Calculated properties

CSi$_{11}$ (No. 25) / DFT-PBEsol / volume per atom 18.1 A^3/atom
NaScHf$_2$O$_6$ (No. 25) / vdW-DF2 / theoretical E$_{gap}$ 2.63 eV
PbGeO$_2$ (No. 8), external pressure of 2 GPa / rev-vdW-DF2 / volume per atom 16.5 A^3/atom
MgZnO$_2$ (No. 160), biaxial ε$_∥$ = +1.2%, (0001) plane / DFT-PBEsol (remark: without LO-TO splitting) / highest-frequency Γ mode without LO–TO splitting 533 1/cm
germanium selenide, isolated sheet, under an in-plane biaxial strain of +3% / DFT-HSE06 / theoretical E$_{gap}$ 1.79 eV
LuCo$_3$Pt$_2$Sb (No. 166) / DFT-PBE / volume per atom 15.6 A^3/atom
BaSrHf2O6 (P4/mmm) / HSE06@PBE / theoretical E$_{gap}$ 5.37 eV
AuGaCl$_4$ (No. 12) / HSEsol / theoretical E$_{gap}$ 2.29 eV
magnesium titanate (No. 140), at the lattice parameters of MgHfO$_3$ / AM05 / theoretical E$_{gap}$ 1.98 eV; vs lab value: unstrained MgTiO3 (geikielite, R-3): band gap = 3.7 eV
GeSi$_3$O$_8$ (No. 149), P312 chemical order, 50% hetero-pairs / PBE0@PBE / theoretical E$_{gap}$ 7.29 eV
Al5InWO12 (P1), +1% biaxial strain in the (001) plane / DFT-PBEsol / hole conductivity effective mass (directional harmonic mean) 2.967 m_0
NiFe (C2/m) / DFT (LDA) / net magnetization 1.62 Bohr magnetons per atom; vs lab value: Fe0.5Ni0.5 (alloy, Fm-3m): saturation moment per atom = 1.69 μB (experimental value quoted from Swartzendruber et al.)
Ta$_5$Pt$_3$Si$_8$ (No. 6), biaxial ε$_∥$ = +1.5%, (001) plane / DFT-r2SCAN / electronic density of states near the Fermi level (within about 0.4 eV) 0.386 states/eV per atom / strain-induced change in total energy 4.590 meV atom⁻¹ / direction-averaged in-plane stress σ$_{ip}$ (positive for tension) 3.061 GPa
CuAu-I-type MnPd, +1.8% shear deformation between [100] and [001] / LAK / theoretical E$_{gap}$ 0.00 eV
HfZrGe2O8 (I-4) / DFT-HSE06 / theoretical E$_{gap}$ 5.72 eV
TiMoSe$_3$Te, isolated sheet / DFT-PBEsol / electronic density of states near the Fermi level (within about 0.2 eV) 0.584 states/eV per atom